Simulation summary

## alpha-FASI [Amm2]
r2SCAN shifted to the HSE06 gap results
long-wavelength refractive index: 2.50
electronic contribution to the dielectric constant: 6.27
refractive index at 589 nm: 3.05
long-wavelength birefringence: 0.100
birefringence at 589 nm: 0.113
E$_{onset}$ (direct absorption, α = 1/μm): 1.21 eV
experiment: HC(NH2)2SnI3 (Amm2): electronic permittivity 8 (film, doped, Drude-Lorentz fit of mid-infrared reflectance near 1710 cm-1)

## AgCrO4 [P21/c]
r2SCAN+rVV10 shifted to the HSE06 gap results
long-wavelength refractive index: 2.83
electronic contribution to the dielectric constant: 8.02
long-wavelength birefringence: 0.628
birefringence at 589 nm: 1.122
E$_{onset}$ (direct absorption, α = 1/μm): 1.67 eV
calculated excess of the optical onset over the energy gap: 0.23 eV